Calculations on CaAl2Te4 in Cccm, orthorhombic with PET-OMat-S (machine-learned potential) yield a Voigt–Reuss–Hill shear modulus of 10.69 GPa, an E_Hill of 28.03 GPa, a Poisson's ratio (Voigt–Reuss–Hill average) of 0.311, a polycrystalline longitudinal sound velocity of 2.974 km/s, a transverse elastic wave velocity in the polycrystal of 1.557 km/s and a Debye temperature from elastic constants of 162.5 K.

With CHGNet 0.3.0 (machine-learned potential), we obtain for Fe5NiGa2 in I4/mmm, tetragonal ((100) biaxial strain, ε = -3%) a frequency of the lowest Γ-point optical mode (negative values denote imaginary frequencies) of -76.71 cm^-1.

With DFT-HSE06, we obtain for Ta3In in Pm-3n, cubic a formation enthalpy of 0.07 eV per atom.

Calculations on W3Zn2CdAl6 in Fmmm, orthorhombic with r2SCAN+SOC yield a density of electronic states g(E) within roughly 0.4 eV on either side of the Fermi level of 0.096 states/eV per atom and a mixing energy relative to WZnAl2 and WCdAl2 in the I4/mmm structure of 13.06 meV per atom.

With TM, we obtain for RuRhPtAl3 in Amm2, orthorhombic ((001) biaxial strain, ε = -3%) a density of electronic states g(E) within roughly 0.2 eV on either side of the Fermi level of 0.203 states/eV per atom.

With HSE12s, we obtain for Ti2Ge in I4/mcm, tetragonal a theoretical band gap of 0.00 eV.

Calculations on Pt5Sn2 in P4/mmm, tetragonal with MACE-MPA-0 (machine-learned potential) yield a mean atomic volume of 18.0 Å3/atom.

Calculations on Ti2PtRuSi2 in Pmn21, orthorhombic with WC yield a density of electronic states g(E) within roughly 0.4 eV on either side of the Fermi level of 0.675 states/eV per atom.

Calculations on ordered Ge0.5Si0.5C in R3m, rhombohedral (+3.6% [1-100]/[0001] shear strain) with GFN1-xTB (tight binding) yield a theoretical lowest direct bandgap of 1.734 eV.

With r2SCAN+rVV10, we obtain for VSnS2Se2 in P-3m1, trigonal a formation enthalpy of -0.69 eV per atom.

Calculations on MgAlGaSnAs4 in I-4, tetragonal (pressurized to 2 GPa) with DFT-r2SCAN yield a theoretical lowest direct bandgap of 1.409 eV.

Calculations on TaNi4 in I4/m, tetragonal with rev-vdW-DF2 yield a theoretical band gap of 0.00 eV.

With DD-r2SCANH, we obtain for cubic MgO2 a theoretical band gap of 8.45 eV. In the lab, MgO2 (Pa-3) shows an optical gap of 4.41 eV (nanostructure, UV-Vis absorption).

With DFT-r2SCAN, we obtain for AuGaS2 in I-42m a mean atomic volume of 23.9 Å3/atom.

Calculations on BeHg4Se5 in I-4, tetragonal with DFT-HSE06 yield a theoretical lowest direct bandgap of 0.592 eV and an orientationally averaged effective hole mass (harmonic average) of 0.136 mₑ.

With DFT-r2SCAN, we obtain for ordered Ti0.5Hf0.5O2 in I41/a, tetragonal (constrained to the TiGeO4 lattice) a frequency of the lowest Γ-point optical mode (negative values denote imaginary frequencies) of 65.41 cm^-1.